Simulation summary

| Crystal | Space group | System | Functional | Electron-phonon resistivity at 300 K [μΩ cm] | expt. |
|---|---|---|---|---|---|
| hexagonal NiSe | P63/mmc | - | DFT (PBEsol) | 26 | - |
| hexagonal close-packed yttrium | - | (11-20) plane strained biaxially by -0.75% | DFT (PBEsol) | 50 | unstrained Y (hcp, P63/mmc): resistivity = 59.6 μΩ cm (298 K) |
| LaCo2B2 | I4/mmm | - | DFT (PBEsol) | 21 | resistivity = 70 μΩ cm (polycrystal, 300 K, DC four-probe) |
| 3R-CaSi2 | R-3m | +2.4% uniaxial strain along [11-20], other dimensions held | DFT (PBEsol) | 34 | unstrained CaSi2 (3-layer polytype, R-3m): resistivity = 33.2 μΩ cm (polycrystal, 273 K) |
| TaNbCN | P3m1 | fixed TaMoCN cell | DFT (PBEsol) | 20 | - |
| fcc silver | - | at a pressure of 1.5 GPa | DFT (PBEsol) | 2 | Ag (Fm-3m) at ambient pressure: resistivity = 1.62 μΩ cm (bulk) |
| NbAgCuAl | P4mm | - | r2SCAN meta-GGA | 11 | - |
| molybdenum | Im-3m | shear strain of +1.5% between the [110] and [001] directions | r2SCAN meta-GGA | 5 | unstrained Mo (Im-3m): resistivity = 5.17 μΩ cm (273 K) |
| C15 HfW2 | - | uniaxial strain ε = +1% along [111] | DFT (PBEsol) | 11 | - |
| Lu | P63/mmc | +1% uniaxial strain along [0001] | r2SCAN meta-GGA | 55 | unstrained Lu (hexagonal, P63/mmc): resistivity = 58.2 μΩ cm (290 to 300 K) |
| AuZn | Pm-3m | fixed CuZn cell | DFT (PBEsol) | 3 | - |
| fluorite-type LaH2 | Fm-3m | +0.5% biaxial strain in the (001) plane | DFT (PBEsol) | 16 | unstrained LaH2 (Fm-3m): resistivity = 30 μΩ cm (295 K) |
| Hf2AlNbN4 | I-4m2 | - | DFT (PBEsol) | 26 | - |
| B2 rhodium aluminide | Pm-3m | uniaxially strained by -1.5% along [111], zero transverse strain | DFT (PBEsol) | 4 | - |
| nickel disilicide | Fm-3m | at a pressure of 15 GPa | r2SCAN meta-GGA | 11 | NiSi2 (Fm-3m) at ambient pressure: resistivity = 50 μΩ cm (295 K) |
| Ru3Cu | P-6m2 | - | r2SCAN meta-GGA | 10 | - |